At the DFT-r2SCAN level, yttrium zinc phosphide (Y2Zn3P4) (P6_3/mmc) shows a density of 4.57 g/cm³, a cohesive energy of 3.91 eV/atom and a states at Fermi level of 0.027 per eV per atom.
At the G0W0 from r²SCAN (with r²SCAN's spin-orbit coupling added) level, Cl2HgLi2S (Cmc2_1) shows a computed least direct gap by G0W0 with spin-orbit coupling of 5.78 eV and a computed excess of the least direct gap over the band gap by G0W0 with spin-orbit coupling of 0.03 eV.
At the DFT-r2SCAN level, SrAg2Sb2 (I4/mmm) shows a spin polarisation of the current, negative for the minority spin of 0.0 %, a lowest plasma frequency of any direction of 1.39 eV, a highest plasma frequency of any direction of 4.40 eV, a resistivity times mean free path of 32.2 10⁻¹⁶ Ω m², a resistivity times mean free path, along the best axis of 22.8 10⁻¹⁶ Ω m² and a resistivity times mean free path, along the worst axis of 181.4 10⁻¹⁶ Ω m².
At the DFT-PBE level, YbZnGaH (P4/nmm) shows an energy of formation of -0.40 eV/atom.
At the optB86b-vdW level, barium molybdenum oxide (Ba2MoO5) (P4mm) shows a density of 5.36 g/cm³ and an energy above competing phases of 70 meV/atom.
According to DFT-r2SCAN, calcium yttrium gallium silicide (CaYGa2Si2) (P-6m2) has an energy of formation of -0.60 eV/atom.
According to vdW-DF3-opt2, STeTi (P3m1) has a density of 5.07 g/cm³ and a states at Fermi level of 0.448 per eV per atom.
At the DFT-r2SCAN level, Al2C2O2ScY (R-3m) shows a volume of 12.4 Å³/atom.
According to r²SCAN, for the best-conducting or the mean polarisation, the Li-In compound Li2In3 (P4/mmm) has an energy of the lowest plasmon for the best-conducting or the mean polarisation of 11.43 eV.
At the DFT-r2SCAN level, the Pt-Ag compound PtAg3 (Pm-3m) shows a net moment of 0.00 μB/atom.
According to DFT-PBEsol, NiAs2 (Fm-3m) has a volume of 16.1 Å³/atom. Measurements on NiAs2 (Pnnm) find a volume of 16.29 Å³/atom (diffraction).
At the phonons alone in r²SCAN, at 300 K level, SrNi2P2 (I4/mmm) shows a mean free path of electrons at 300 K in r2SCAN of 3.9 nm.
At the DFT-r2SCAN level, K3AgO2 (Ibam) (temperature: 300) shows a lattice thermal conductivity in its best direction at 300 K by the Boltzmann equation in r2SCAN of 1.99 W/(m K), a lattice thermal conductivity in its worst direction at 300 K by the Boltzmann equation in r2SCAN of 1.43 W/(m K), a ratio of the best direction's lattice thermal conductivity to the worst's at 300 K by the Boltzmann equation in r2SCAN of 1.39, a mean lattice thermal conductivity with one isotope of each element at 300 K by the Boltzmann equation in r2SCAN of 1.67 W/(m K), a mean width of the phonons, as a share of their frequency, in r2SCAN at 300 K of 4.1 % and a share of the lattice thermal conductivity that is tunnelling between modes in r2SCAN at 300 K of 16 %.
At the DFT (LDA) level, molybdenum nickel boride (Mo3NiB3) (Cmcm) shows a volume of 9.9 Å³/atom.
According to r²SCAN+D4, AsOBr (P21) has an energy of formation of -0.90 eV/atom.
According to r²SCAN+D4, RhBi3 (Pnma) has a density of 11.19 g/cm³, an energy above competing phases of 49 meV/atom and a states at Fermi level of 0.53 per eV per atom. Experiment gives it a density of 11.34 g/cm³ (powder, 293 K, annealed at 250 C, immersion in CCl4).